Simulation summary

crystal	space group	observed	method	remark	mean atomic volume [Å³ per atom]
Cd2Cs3F9Pb	P-3m1	-	DFT-r2SCAN	-	19.4
rhombohedral CuLaO3	-	volume = 11.54 Å³/atom (diffraction)	DFT-PBEsol	-	11.3
akimotoite (magnesium metasilicate)	R-3	volume = 8.75 Å³/atom (diffraction)	DFT-PBE	-	9.2
AlMgSi4	P2/m	-	DFT-PBE	-	18.8
chalcopyrite zinc tin phosphide	-	-	rev-vdW-DF2	-	23.4
CSi2	Imm2	-	non-SCC DFTB (tight binding)	doubtful: it relaxed to a cell whose proportions differ from the given one's by over 8%	14.6
diplatinum silicide	I4/mmm	volume = 15.49 Å³/atom (diffraction)	revPBE	-	16.1
NbSi4W	Cmmm	-	DFT-PBEsol	-	13.9